HfZrV2S3Se5, 2D sheet
functional: r2SCAN meta-GGA
work function φ: 5.64 eV

ordered CuSe0.5Te0.5 (#25)
functional: DFT-LDA
average DOS within approximately ±0.2 eV of the Fermi level: 0.439 states/eV per atom
average Fermi velocity: 5.263 10⁵ m/s

(100) NbW surface (#65), film 8.0 angstroms in thickness
functional: WC
E_surf: 3.65 J m-2

Si9C (R3m), neutral Si vacancy (site 6 of 9), 40-atom cell, C-rich
functional: DFT (PBE)
remark: doubtful: it includes the strain energy of another functional's geometry
E_form: 2.87 eV

Ga10AlInP10As2 (#1)
functional: SevenNet-l3i5+D3(BJ) (machine-learned potential)
volume per atom: 21.3 Å3/atom

Cs2InBiBr5Cl (#107)
functional: DFT (PBE)
remark: doubtful: the cell and its end members may not have kept one structure
E_mix (ref. Cs2InBiCl6 and Cs2InBiBr6, both Fm-3m): 1.093 meV per atom

IrGe, (001) thin film, approximately 9 Å thick, with Pb on the outermost Ge sites
functional: DFT-LDA
average DOS within approximately ±0.2 eV of the Fermi level: 0.586 states/eV per atom

TiIrSi2 (#11), neutral antisite titanium on the iridium sublattice, 32-atom supercell, referenced to the pure elements
functional: MACE-MPA-0 (machine-learned potential)
E_form: 0.87 eV

SiO2 (#182), neutral oxygen-site vacancy (site 2 of 2), O-rich case, periodic cell with 36 atoms
functional: SevenNet-0+D3(BJ) (machine-learned potential)
remark: doubtful: the cell's symmetry or starting geometry may have kept it from a lower structure
E_form: 5.46 eV

(11-20) Al2CS surface (#160), film 8.5 angstroms in thickness
functional: DFT (PBEsol)
average DOS within approximately ±0.2 eV of the Fermi level: 0.257 states/eV per atom

(010) CoAl6 surface (#71), film 7.5 angstroms in thickness
functional: DFT (PBE)
work function φ: 4.06 eV

NbFeSb (F-43m), (110) surface, 12.6 Å film
functional: DFT (PBE)
remark: doubtful
theoretical VBM–CBM gap: 0.00 eV
observed: bulk NbFeSb (F-43m): band gap = 0.51 eV (at an unstated temperature, from high-temperature transport measurements)

Mg4HfZrO8 (#12), neutral antisite hafnium on the magnesium sublattice (4-fold site), 28-atom supercell, referenced to the pure elements
functional: vdW-DF2
remark: doubtful: it includes the strain energy of another functional's geometry
E_form: 2.52 eV

cubic BaSnO3 (#221)
functional: DFT (PBE)
theoretical largest gap near EF: 0.806 eV
theoretical gap between the highest occupied and lowest unoccupied levels: 0.806 eV
observed: band gap = 3.1 eV (perovskite)

NiRu (P4/mmm), (101) surface, 4.2 Å film
functional: AM05
remark: doubtful: it includes the strain energy of another functional's geometry
E_surf: 2.47 J m-2

Hf2Zr2Si4Se3S (#107)
functional: DFT (PBE)
crystal density: 6.895 g/cm^3
mean distance to the closest neighbouring atom: 2.654 angstrom
cell length a: 5.027 angstrom
c lattice constant: 17.55 angstrom
average distance d_avg from S to the 5 nearest atoms: 2.837 angstrom
average distance d_avg from Se to the 5 nearest atoms: 2.868 angstrom